Simulation summary

When LiMnP2O7 (P21) is calculated with r2SCAN, the magnetization M is 0.4 Bohr magnetons per atom.

When CaZn2Ga2 (P4/nmm) is calculated with PBEsol (remark: doubtful: it includes the strain energy of another functional's geometry), the formation energy is -0.4 eV per atom.

We ran PBE+D3(BJ) on ordered ZnSe0.5Te0.5 (P3m1) and found that its theoretical smallest valence-to-conduction band gap at the same k-point is 0.616 eV. Experiment gives ZnSe0.5Te0.5 (alloy, F-43m) a band gap of 2.3 eV.

When NiAgAl2 (R3m) (+3% biaxial strain in the (0001) plane, other dimensions held) is calculated with PBE, the density of electronic states g(E) within roughly 0.2 eV on either side of the Fermi level is 0.548 states/eV per atom, the Fermi-surface average of v_F is 5.176 10⁵ m/s and the average in-plane stress (tensile positive) is 5.657 GPa.

When GaBAs2 (P-6m2) (using the GaBP2 cell parameters) is calculated with rev-vdW-DF2, the mean NN distance is 2.089 Å and the average distance from the As site to its 3 nearest neighbors is 2.089 Å.

When B2 NiMn (Pm-3m) is calculated with PBEsol, the V/N is 12 A^3/atom. As measured, it has a volume of 13.23 Å³/atom (diffraction).

When PdCoOSe (R3m) (+1.5% uniaxial strain along [0001]) is calculated with PBEsol, the avg. transverse strain ε_T is -0.716 %.

When Ge2Ga2Te5 (P-3m1) (biaxial ε_∥ = +2.4%, (0001) plane) is calculated with rev-vdW-DF2 (remark: doubtful), the density of electronic states g(E) within roughly 0.2 eV on either side of the Fermi level is 0.420 states/eV per atom and the E_strain is 7.268 meV atom⁻¹.

We ran WC on argutite (GeO2) (under uniaxial strain of -0.8% in the [100] direction) and found that its electron band mass is 0.20 m0.

We ran PBEsol on ordered WGe0.5Si0.5 (P-6m2) (remark: without LO-TO splitting) and found that its highest-frequency Γ mode without LO–TO splitting is 437 cm-1.

We ran PBE+D3(BJ) on As2Te2Se (R3m) (remark: doubtful) and found that its theoretical bandgap is 0.2 eV. When As2Te2Se (amorphous) is measured, the optical gap is 0.83 eV (298 K, photon energy where absorption coefficient is about 8 cm-1, optical transmission).

When ZnSnO2 (Imma) (2 GPa) is calculated with r2SCAN, the a is 5.417 Å, the unit cell dimension b is 5.516 Å, the c-axis length is 8.587 Å, the calculated density is 5.594 g cm⁻³, the mean NN distance is 2.050 Å and the d_min(Sn–first shell) is 2.202 Å.

We ran LDA on ZrSnTe4 (P-3m1) (remark: without LO-TO splitting) and found that its highest-frequency Γ mode without LO–TO splitting is 215 cm-1.

We ran HSE03 on BP (P-6m2) (P-6m2 starting geometry) and found that its theoretical smallest valence-to-conduction band gap at the same k-point is 1.076 eV. Measurements on BP (F-43m) find a smallest direct gap of 4.25 eV (film, photo- and electroreflectance).

When InB3N4 (Pmm2) is calculated with LDA (remark: doubtful: it relaxed to a cell whose proportions differ from the given one's by over 8%), the V/N is 10 A^3/atom.

We ran SCAN on CuPt-ordered Ga0.5Al0.5As (biaxial ε_∥ = +2.4%, (0001) plane) and found that its E_strain is 13.37 meV atom⁻¹ and its average in-plane stress (tensile positive) is 3.805 GPa.

When LiNbO2S (Cc) is calculated with SevenNet-0 (machine-learned potential), the formation energy is -1.9 eV per atom.

We ran PBE on alpha-Si3N4 (biaxial ε_∥ = +1.6%, (10-10) plane) (remark: doubtful) and found that its directional harmonic mean hole mass ⟨1/m_h*⟩⁻¹ is 1.458 m0.

When Mn3CoNi8 (P4/mmm) (+2.25% shear deformation between [001] and [100]) is calculated with MEAM (force field), the E_strain is 1.643 meV atom⁻¹ and the shear stress τ is 2.076 GPa.

When NiSi2 (Fm-3m) is calculated with LDA, the bulk modulus B_0 is 161 GPa.

We ran GFN1-xTB (tight binding) on HfTi3O8 (Cmmm) (+1% biaxial strain in the (001) plane) and found that its V/N is 10 A^3/atom.

When LiRuCd2 (Fm-3m) is calculated with PET-OMAD-S (machine-learned potential), the bulk modulus B_0 is 102 GPa.

When TiTeO4 (Cmmm) is calculated with SevenNet-l3i5 (machine-learned potential), the V/N is 12 A^3/atom.

When SnGe4Si (C2) (+1.8% shear deformation between [100] and [010]) is calculated with PBEsol (remark: doubtful: the gap is so narrow that the bands may be inverted), the directional harmonic mean hole mass ⟨1/m_h*⟩⁻¹ is 0.253 m0.